Simulation summary

* chalcopyrite CuGaSe₂(110) surface, 9.9 Å film: DFT (r2SCAN) calculated band gap 1.3 eV; vs experiment: bulk CuGaSe2 (I-42d): band gap 1.68 eV (bulk)
* LaAlO₃ (lanthanum aluminum oxide) (I4/mcm, no. 140), (100) surface plane, 10.8 Å film: DFT-LDA ionization energy 6.5 eV
* SnBiSbTe₄ (R3m, no. 160), 2D sheet, 2 layers: rev-vdW-DF2 (remark: doubtful) ionization energy 5.0 eV
* CrSBr (Pmmn), sheet, 2 layers: rev-vdW-DF2 electron affinity 5.5 eV
* MnP-type CrP (Pnma): DFT (r2SCAN) volume 12 Å³ per atom; vs experiment: volume 12.47 Å³/atom (diffraction)
* wurtzite SiGe(101̄0) surface (P6₃mc, no. 186), 10.2 Å film, hydrogen-capped: DFT (PBEsol) surface energy relative to the bulk and H2 molecules 0.265 J/m²
* Al₄Ga₂TeSe₅, 2D sheet: DFT (PBEsol) (remark: doubtful) ionization energy 6.0 eV
* stishovite (SiO₂) (P4₂/mnm, no. 136), (100) surface plane, 4.2 Å film: BKS (force field) surface energy 2.9 J/m²; vs experiment: SiO2 (phase not stated): mean surface energy 0.287 J/m²